First-principles data

Formula	Symmetry	Case	Theory	V/N [Å³/atom]	measured
Li4CaPbP2H2	C2/m	2 + 2 superlattice	PBEsol	15	-
tetragonal CaNb<sub>2</sub>O<sub>6</sub>Sr	P4/mmm, #123	1 + 1 superlattice	r2SCAN	13	-
ThSi2-type Si<sub>2</sub>Y	-	-	HSE06	19	Si2Y (P6/mmm): volume = 17.71 Å³/atom (diffraction)
rhombohedral Se<sub>2</sub>Zr	R3m, #160	-	optB88-vdW	26	-